Calculated properties

Calculations on a (100)-oriented ZrGe surface (Pnma) (10.5 Å thick film) with PBE yield a computed band gap of 0.0 eV. Experimentally, bulk ZrGe (Pnma) has a band gap of 0 eV (metallic, no gap). With rSCAN, we obtain for a (110)-oriented CsCl-type CsI surface (12.7 Å thick film) a computed band gap of 4.1 eV. Experiment gives bulk CsI (Pm-3m) a band gap of 6.2 eV. With HSEsol, we obtain for zinc-blende CuCl a computed band gap of 2.3 eV. Experimentally, it has a band gap of 3.4 eV. Calculations on BaSrZrTiO6 (Pm) with HSE06 yield a computed band gap of 3.7 eV. Calculations on LaCoSi (P4/nmm) with PBEsol yield a computed band gap of 0.0 eV. Calculations on a (001)-oriented red ZnP2 surface (13.8 Å thick film) with PBEsol yield a computed band gap of 1.4 eV. Experiment gives bulk ZnP2 (P43212) a band gap of 2.1 eV (single crystal, indirect gap). Calculations on Y4Al2SnPbSi4 (P-1) with AM05 yield a computed band gap of 0.0 eV. Calculations on a (11-20)-oriented ZrTaC2 surface (R-3m) (4.8 Å thick film) with PBEsol yield a computed band gap of 0.0 eV. With HSEsol, we obtain for InGaAl3Sb5 (Cm) a computed band gap of 1.3 eV. With PBEsol, we obtain for a (001)-oriented BaPtAs surface (P2_13) (6.7 Å thick film) a computed band gap of 0.0 eV. With PBEsol, we obtain for a (11-20)-oriented SrCd2PSb surface (P3m1) (9.0 Å thick film) a computed band gap of 0.5 eV. With HSE06, we obtain for trigonal Se (P3221) (remark: doubtful: the result may owe much to the strain of another method's geometry) a computed band gap of 1.1 eV. In experiments on it, the band gap is 1.8 eV (grey (trigonal)).